BaSO4 in I41/amd
functional: r²SCAN
atomic volume: 14.4 A^3/atom
measured: BaSO4 (Pnma): volume = 14.44 Å³/atom (diffraction)

MnRbF4 in P2_1/c
functional: r²SCAN+U
atomic volume: 15.3 A^3/atom
measured: volume = 15.33 Å³/atom (293 K, diffraction)

Heusler InMnPd2
functional: r²SCAN
atomic volume: 16.2 A^3/atom

AgBC4N4 in P-43m
functional: HSE06
atomic volume: 19.4 A^3/atom

Ti3AgSe6 in R-3
functional: PBEsol
atomic volume: 20.9 A^3/atom

juangodoyite Na2Cu(CO3)2 in P21/c
functional: r²SCAN
atomic volume: 11.5 A^3/atom
measured: volume = 11.61 Å³/atom (diffraction)

Sr3Cu2O5 in Immm, no spin
functional: r²SCAN
atomic volume: 13.9 A^3/atom

Ti2Cr3Pt3 in Pmmm
functional: r²SCAN
atomic volume: 14.8 A^3/atom

AlZnSbTe in Pmn2_1
functional: r²SCAN
atomic volume: 29.0 A^3/atom

VCa2O3 in P-3m1
functional: HSE06
atomic volume: 12.2 A^3/atom

cubic perovskite UKO3
functional: r²SCAN
atomic volume: 15.9 A^3/atom

Ba5Ru2O10 in P63/mmc
functional: r²SCAN
atomic volume: 16.2 A^3/atom
measured: volume = 16.32 Å³/atom (293 K, diffraction)